DFT results

Q: What does r2SCAN+U give for 3R-silver nickel oxide?
A: The density is 7.18 g/cm³, the energy above competing phases is -28 meV/atom and the states at Fermi level is 0.34 per eV per atom.

Task: estimate the r2SCAN meta-GGA result for Ni₂ZrSi₃ (No. 139).
Answer: bulk modulus 173 GPa

Task: estimate the r2SCAN meta-GGA result for SnMgNa₂ (No. 216).
Answer: formation energy -0.3 eV per atom

Q: What does PBEsol+DMFT at 600 K with no U on the anions, paramagnetic give for AgAs₂O₆ (No. 12) (double counting: following, kelvin: 600)?
A: The paramagnet's gap by DMFT is 0.0 eV, the mass enhancement by DMFT is 1.1, the electronic heat capacity coefficient γ by DMFT, per formula unit is 9.8 mJ/(mol K²), the paramagnet's largest lasting local moment along one axis by DMFT is 0.1 μB and the largest instantaneous local moment along one axis by DMFT is 0.49 μB.

Task: estimate the PBE+U result for MnNiAc₂O₆ (No. 148).
Answer: density 8.77 g/cm³

Task: estimate the DFT (PBE) result for OsZrP (No. 62).
Answer: density 11.14 g/cm³, energy above competing phases 1 meV/atom, cohesive energy 6.98 eV/atom and states at Fermi level 0.58 per eV per atom

Q: What does r2SCAN+rVV10 give for GaPdTiLi (No. 216)?
A: The volume is 14 Å³ per atom.

Q: What does rev-vdW-DF2 give for TlAs₄O₆F (No. 1)?
A: The density is 4.73 g/cm³.

Q: What does HSE06 hybrid DFT give for CaPbTe2 (P4/mmm)?
A: The theoretical least direct gap is 1.39 eV.

Q: What does r2SCAN meta-GGA give for HgTh₃N (No. 221)?
A: The shear modulus is 46 GPa and the Young's modulus is 119 GPa.

Q: What does r2SCAN meta-GGA give for KMo2O6 (P4/mmm)?
A: The volume is 13 Å³ per atom.

When GaSe (P63/mmc) is measured, the volume is 24.13 Å³/atom (diffraction).
Q: What does rev-vdW-DF2 give for gamma-gallium(II) selenide (No. 160)?
A: The volume is 25 Å³ per atom.